Calculated properties

According to SevenNet-l3i5 (machine-learned potential), In4GaP4As [Cm] (ε_biax = -2% in the (001) plane) has a volume of 25 Å³/atom.
At the GLLB-SC level, HfZr2TiO8 [P2] (pressure: 3 GPa) shows a calculated band gap of 5.5 eV.
In the lab, MnBi (P63/mmc) shows a saturation moment per atom of 1.9 μB (low-temperature phase (LTP), low temperature, approximate, magnetometer). According to optB88-vdW, low-temperature phase MnBi [P63/mmc] has a magnetic moment of 1.7 μB/atom.
At the PBE+D3(BJ) level, ReSSe [R3m] shows a density of states within about 0.2 eV of the Fermi level of 0.690 states/eV per atom, a mean Fermi velocity of 3.520 10⁵ m/s, a shear modulus (Hill average) of 32.80 GPa, a Young's modulus (Hill average) of 82.37 GPa, an elastic constant C11 of 148.7 GPa and an elastic constant C12 of 9.44 GPa.
In experiments on YAlO3 (P63/mmc), the volume is 12.34 Å³/atom (diffraction). At the TPSS level, YAlO3 [R-3c] shows a volume of 10 Å³/atom.
At the revPBE level, a two-dimensional structure of SnSb2S2Te2 (biaxial in-plane strain ε = +1%) shows an energy relative to the unstrained cell of 1.074 meV/atom and a mean in-plane stress, positive in tension of 0.866 N/m.
At the WC level, Sn6SSe2Te3 [C2/m] shows a calculated band gap of 0.0 eV.
According to r2SCAN, WAs [P63mc] has a density of 12.29 g/cm³, a mean distance to the nearest neighbour of 2.517 Å, a lattice constant a of 3.050 Å, a lattice constant c of 8.682 Å and a mean distance from the As site to its 4 nearest neighbours of 2.523 Å.
At the HSE06@PBE level, SiGe [Ama2] (+2% axial strain in the [010] direction) shows a calculated smallest direct gap of 1.012 eV.
In the lab, unstrained CsAu (Pm-3m) shows a volume of 38.60 Å³/atom (293 K, diffraction). According to PBE+D4, CsCl-type CsAu (+2.4% axial strain in the [001] direction) has a volume of 41 Å³/atom.
In the lab, NiPS3 (C2/m) shows an optical gap of 1.6 eV (monoclinic). According to rev-vdW-DF2, NiPS3 [C2/m] has a calculated smallest direct gap of 0.617 eV.
When Sb (R-3m) is measured, the volume is 29.96 Å³/atom (4 K, diffraction). At the PBE level, A7 Sb shows a volume of 32 Å³/atom.